Formula, Symmetry, Case, Functional, Mean atomic volume [Å3/atom], lab value
WOBr3, C2/m, +1% uniaxial strain along [100], vdW-DF-cx, 24.7, -
AgSnSr₂N, No. 123, -, mBEEF, 25.3, -
Al₆N₅P, No. 157, -, r²SCAN, 11.7, -
CdLiKS₂, No. 156, -, MS1, 23.7, -
NbNaCs₂Se₄, No. 121, -, HISS, 35.5, -
ZnBr3, C2, -, GGA-PBEsol, 32.7, -
ZrNiCuAl, F-43m, -, r²SCAN, 14.5, -
AgYCaSrSe₄, No. 10, -, HSE, 26.4, -
Ga₃Cd₃As₃SeS₂, No. 8, -, PBE0, 24.5, -
RbCs₃TeHI, No. 107, -, GGA-PBEsol, 43.9, -
Pb4SSeTe2, Pmm2, -, vdW-DF-C09, 30.9, -
Be₂TeO, No. 65, -, TM, 14.1, -
Cu₂Ge₄SbAs₅, No. 8, -, PET-OMat-S (machine-learned potential), 23.9, -
SrN₂ (strontium diazenide), No. 15, -, r²SCAN+SOC, 15.2, -
Hf2ZrAl6, P6/mmm, -, r²SCAN, 17.6, -
Al₂PAs, No. 115, -, r²SCAN, 21.6, -
Mg₂AsN₃, No. 36, -, GGA-PBEsol, 12.0, -
Nb₂ZrC₂, No. 71, -, r²SCAN+SOC, 14.2, -
SnNi₄Y, No. 65, -, r²SCAN, 15.0, -
CdZnMg₂Se₄, No. 8, (010) plane strained biaxially by +1%, PET-OMAD-S+D3(BJ) (machine-learned potential), 25.1, -
W4Nb3Mo, Cm, +0.75% biaxial strain in the (001) plane, PET-MAD-S 1.6 (machine-learned potential), 16.8, -
KAuO₂ (potassium aurate), No. 63, -, GGA-PBEsol, 19.2, KAuO2 (Pmmm): volume 15.75 Å³/atom (diffraction)
Mg₃HgSe₃Te, No. 156, (112̄0) plane strained biaxially by +2.4%, PET-OMat-S+D3(BJ) (machine-learned potential), 28.8, -
Mn3Si, P4/mmm, -, MACE-MPA-0 (machine-learned potential), 10.9, Mn3Si (Fm-3m): volume 11.71 Å³/atom (diffraction)